At the DFT-PBEsol level, P₃SiZr₄ (P6̄m2, #187) shows a net spin moment of 0.00 μ_B/atom.
Measurements on AuSbSr (P63/mmc) find a volume of 27.40 Å³/atom (diffraction). According to DFT-r2SCAN, AuSbSr (P6₃/mmc, #194) has an atomic volume of 28.3 Å^3/atom.